Computed values

Q: What does vdW-DF-cx give for ferroelectric LiNbO3 (space group R3c)?
A: The shear modulus (VRH average) is 60.30 GPa, the isotropic Young's modulus in the Voigt–Reuss–Hill (VRH) scheme is 154.1 GPa, the elastic stiffness constant C11 is 199.3 GPa, the elastic stiffness constant C12 is 62.88 GPa, the elastic stiffness constant C13 is 72.72 GPa and the elastic stiffness constant C33 is 229.0 GPa.
In experiments on it, the shear modulus is 66.86 GPa (trigonal, single crystal, 298 K, Hill average of single-crystal constants, adiabatic, ultrasonic pulse), the Young's modulus is 170 GPa, the C11 is 203 GPa (trigonal, 298 K), the C12 is 53 GPa (single crystal), the C13 is 75 GPa (trigonal, single crystal, 293 K, ultrasonic) and the C33 is 245 GPa (single crystal, constant field).

Task: estimate the MACE-MPA-0 (machine-learned potential) result for Ba2AuO2I (space group R-3m).
Answer: shear modulus (VRH average) 12.60 GPa, isotropic Young's modulus in the Voigt–Reuss–Hill (VRH) scheme 34.14 GPa, elastic stiffness constant C11 57.14 GPa, elastic stiffness constant C12 31.77 GPa, elastic stiffness constant C13 26.41 GPa and elastic stiffness constant C33 69.02 GPa

Q: What does SevenNet-l3i5 (machine-learned potential) give for Nb2RuTe4 (space group C2/m)?
A: The shear modulus (VRH average) is 29.70 GPa, the isotropic Young's modulus in the Voigt–Reuss–Hill (VRH) scheme is 79.25 GPa, the ν_VRH is 0.334, the isotropic aggregate VP is 3.848 km/s, the vt (polycrystal) is 1.921 km/s and the Debye temperature (elastic) is 224.0 K.

Task: estimate the MACE-MPA-0 (machine-learned potential) result for Sr2MnO3F (space group P4/nmm) (remark: not the ground state).
Answer: shear modulus (VRH average) 41.75 GPa, isotropic Young's modulus in the Voigt–Reuss–Hill (VRH) scheme 108.8 GPa, elastic stiffness constant C11 151.1 GPa, elastic stiffness constant C12 63.58 GPa, elastic stiffness constant C13 64.63 GPa and elastic stiffness constant C33 143.0 GPa

Task: estimate the vdW-DF result for antifluorite Mg2Ge.
Answer: shear modulus (VRH average) 44.42 GPa, isotropic Young's modulus in the Voigt–Reuss–Hill (VRH) scheme 103.8 GPa, elastic stiffness constant C11 112.7 GPa, elastic stiffness constant C12 22.06 GPa, elastic stiffness constant C44 43.81 GPa and ν_VRH 0.169
Experiment gives it a shear modulus of 46.8 GPa (Voigt average from measured stiffnesses), a C11 of 117.9 GPa, a C12 of 23 GPa (sound velocities) and a C44 of 47 GPa (single crystal, 298 K, adiabatic).

Q: What does MACE-MPA-0 (machine-learned potential) give for La2Co2B3C (space group P1)?
A: The shear modulus (VRH average) is 55.64 GPa, the isotropic Young's modulus in the Voigt–Reuss–Hill (VRH) scheme is 147.0 GPa, the max. Γ phonon freq. (computed cell) is 1078 cm-1, the enthalpy of mixing ΔH_mix from the Cc end members LaCoC2 and LaCoB2 is -19.58 meV atom⁻¹, the ν_VRH is 0.321 and the isotropic aggregate VP is 5.756 km/s.

Task: estimate the PET-MAD-S 1.6 (machine-learned potential) result for Mg4RhAu2Ag (space group R-3m).
Answer: shear modulus (VRH average) 29.10 GPa, isotropic Young's modulus in the Voigt–Reuss–Hill (VRH) scheme 78.61 GPa, elastic stiffness constant C11 155.2 GPa, elastic stiffness constant C12 64.93 GPa, elastic stiffness constant C13 45.38 GPa and elastic stiffness constant C33 168.0 GPa

Task: estimate the rVV10 result for Hf2PtS4Se2 (space group P3m1).
Answer: shear modulus (VRH average) 25.58 GPa, isotropic Young's modulus in the Voigt–Reuss–Hill (VRH) scheme 63.61 GPa, elastic stiffness constant C11 137.2 GPa and elastic stiffness constant C12 32.37 GPa

Q: What does Stillinger-Weber (force field) give for ZnHg7Se2Te4S2 (space group P1)?
A: The shear modulus (VRH average) is 16.52 GPa, the isotropic Young's modulus in the Voigt–Reuss–Hill (VRH) scheme is 44.71 GPa, the max. Γ phonon freq. (computed cell) is 379.4 cm-1, the enthalpy of mixing ΔH_mix from the Cm end members Zn4SeTe2S and Hg4SeTe2S is 7.861 meV atom⁻¹, the ν_VRH is 0.353 and the isotropic aggregate VP is 3.046 km/s.

Task: estimate the MACE-MPA-0 (machine-learned potential) result for ordered Hf0.5Ti3.5AlN3 (space group P3m1).
Answer: shear modulus (VRH average) 136.3 GPa, isotropic Young's modulus in the Voigt–Reuss–Hill (VRH) scheme 335.7 GPa, elastic stiffness constant C11 371.1 GPa, elastic stiffness constant C12 102.9 GPa, elastic stiffness constant C13 135.5 GPa and elastic stiffness constant C33 391.2 GPa

Q: What does MACE-MPA-0 (machine-learned potential) give for Ba2NiPtGe6 (space group Amm2)?
A: The shear modulus (VRH average) is 36.40 GPa, the isotropic Young's modulus in the Voigt–Reuss–Hill (VRH) scheme is 92.94 GPa, the max. Γ phonon freq. (computed cell) is 200.8 cm-1, the enthalpy of mixing ΔH_mix from the I4mm end members BaNiGe3 and BaPtGe3 is -4.608 meV atom⁻¹, the ν_VRH is 0.277 and the isotropic aggregate VP is 3.984 km/s.

Task: estimate the PET-OMat-S (machine-learned potential) result for WCr3Al2C2 (space group P3m1).
Answer: shear modulus (VRH average) 111.3 GPa, isotropic Young's modulus in the Voigt–Reuss–Hill (VRH) scheme 276.1 GPa, elastic stiffness constant C11 325.7 GPa, elastic stiffness constant C12 83.75 GPa, elastic stiffness constant C13 116.1 GPa and elastic stiffness constant C33 313.5 GPa